Calculated properties

chromium tin oxide (Cr2Sn2O7) (space group I41/amd, #141)
functional: PBE+U
formation energy: -1.8 eV per atom

gallium indium nitride (Ga5InN6) (space group P3m1, #156)
functional: HSE06@PBE
computed smallest direct gap: 1.946 eV

rubidium tungsten oxide (RbW2O6) (space group Fd-3m, #227)
functional: LDA
remark: doubtful: the average over energy may be far from the value at the Fermi level itself, and can even change the other way
density of states within about 0.4 eV of the Fermi level: 0.503 states/eV per atom

Hg5 S1 Te4 (space group I4/mmm, #139)
functional: PET-MAD-S 1.6 (machine-learned potential)
remark: without LO-TO splitting
highest zone-center phonon: 187 cm⁻¹

Sn2S2SeTe (space group P3m1)
functional: PBE+D3
density of states within about 0.2 eV of the Fermi level: 0.241 states/eV per atom
shear modulus (Hill average): 13.91 GPa
Young's modulus (Hill average): 36.01 GPa
elastic constant C11: 79.31 GPa
elastic constant C12: 37.20 GPa
elastic constant C13: 14.72 GPa

Ge1 O2 Pb1 (space group P4/nmm, #129)
functional: rev-vdW-DF2
density: 7.346 g/cm³
mean distance to the nearest neighbour: 2.178 Å
lattice constant a: 3.804 Å
lattice constant c: 9.744 Å
mean distance from the Pb site to its 4 nearest neighbours: 2.295 Å

2H-SiC
functional: PBE
lowest optical phonon at the zone centre (negative if imaginary): 265.9 cm⁻¹

Ta2MoRu3Si3 (space group Amm2)
functional: PBE
remark: doubtful: it includes the strain energy of another functional's geometry
formation energy: -0.5 eV per atom

barium niobium tin oxide (Ba3Nb2SnO9) (space group Cmmm, #65)
functional: PBE
volume: 14 Å³ per atom

Hg2 Se1 Te1 (space group P3m1, #156)
functional: Stillinger-Weber (force field)
elastic constant C44: 14.61 GPa
Poisson's ratio (Hill average): 0.345
longitudinal speed of sound in a polycrystal: 2.878 km/s
transverse speed of sound in a polycrystal: 1.401 km/s
elastic Debye temperature: 149.4 K

rhombohedral WS2, uniaxial strain ∥ [11-20]: +1.6%
functional: MACE-MPA-0+D3(BJ) (machine-learned potential)
volume: 18 Å³ per atom
observed: unstrained WS2 (R3m): volume 17.74 Å³/atom (diffraction)

TiSiO4 (space group F222)
functional: PBE
remark: doubtful
electron effective mass: 2.15 electron masses

Al1 Sb1 Se2 Te1 (space group R3m, #160)
functional: SevenNet-l3i5+D3(BJ) (machine-learned potential)
bulk modulus: 36 GPa

hafnium zirconium titanium oxide (Hf2ZrTiO8) (space group C222, #21)
functional: AM05
remark: doubtful: it includes the strain energy of another functional's geometry
formation energy: -3.3 eV per atom

zirconium titanium nitride (ZrTiN2) (space group P3m1, #156), biaxially strained by +0.5% in the (0001) plane
functional: LDA
volume: 10 Å³ per atom

lead zirconium hafnium oxide (Pb2ZrHfO6) (space group R3m, #160)
functional: MACE-MPA-0 (machine-learned potential)
bulk modulus: 126 GPa

Ru2CuAl6 (space group C2/m), at 2.5 GPa
functional: optB86b-vdW
computed band gap: 0.0 eV

NbWSe2Te2 (space group P3m1)
functional: PBE+D3(BJ)
volume: 23 Å³ per atom

NbS2 (space group R3m), at 8 GPa
functional: r2SCAN
density of states within about 0.2 eV of the Fermi level: 0.774 states/eV per atom
mean Fermi velocity: 2.843 10⁵ m/s

Be3 Hg2 S4 Se1 (space group R3m, #160)
functional: PBEsol
density: 5.644 g/cm³
mean distance to the nearest neighbour: 2.223 Å
lattice constant a: 3.668 Å
lattice constant c: 48.13 Å
mean distance from the Be site to its 4 nearest neighbours: 2.189 Å

Ga1 In1 S1 Se1 (space group P-6m2, #187), 6 GPa
functional: MACE-MPA-0+D3(BJ) (machine-learned potential)
lowest optical phonon at the zone centre (negative if imaginary): 18.19 cm⁻¹

iron cobalt boride (Fe3CoB4) (space group Imm2, #44), uniaxial strain ∥ [100]: -0.5%
functional: SCAN
computed band gap: 0.0 eV

hafnium zirconium niobium selenide (Hf2ZrNbSe8) (space group P-3m1, #164)
functional: PBE+D3(BJ)
formation energy: -1.2 eV per atom

yttrium aluminum oxide (YAlO3) (space group R32, #155)
functional: PBE
volume: 12 Å³ per atom
observed: YAlO3 (P63/mmc): volume 12.34 Å³/atom (diffraction)

SnGeSb4Se8 (space group P2/m)
functional: r2SCAN
density: 5.910 g/cm³
mean distance to the nearest neighbour: 2.636 Å
lattice constant a: 7.074 Å
lattice constant b: 4.003 Å
lattice constant c: 13.13 Å
β of the conventional cell: 97.96 °

hafnium zirconium selenide (HfZrSe4) (space group C2/m, #12), +2.25% shear, axes [010] and [001]
functional: PBE+D3(BJ)
remark: doubtful: the gap is so narrow that the bands may be crossed or inverted
computed smallest direct gap: 0.117 eV

AgCuAl3 intermetallic (space group P2/m, #10), +1% axial strain along [100] at fixed cross-section
functional: PET-OMat-S (machine-learned potential)
energy relative to the unstrained cell: 0.637 meV/atom
uniaxial stress, positive in tension: 1.234 GPa

Ti2W3 intermetallic (space group C2/m, #12)
functional: r2SCAN
density of states within about 0.2 eV of the Fermi level: 1.022 states/eV per atom

CdCuO2 (space group P3m1), +0.8% uniaxial strain along [0001]
functional: LDA
magnetic moment: 0.0 μB per atom

CoNiIn intermetallic (space group P3m1, #156)
functional: LDA
magnetic moment: 0.3 μB per atom

Ge (space group P43212)
functional: PBEsol
density: 5.878 g/cm³
mean distance to the nearest neighbour: 2.490 Å
lattice constant a: 5.930 Å
lattice constant c: 7.002 Å
shortest distance from Ge to another atom: 2.490 Å
observed: density 5880 kg/m³ (γ, tP12, metastable, decompressed from high pressure), a = 5.93, c = 6.98 Å (γ, tP12, metastable, decompressed from β-Ge)

C1 Si3 (space group P-4m2, #115)
functional: r2SCAN
density of states within about 0.2 eV of the Fermi level: 0.079 states/eV per atom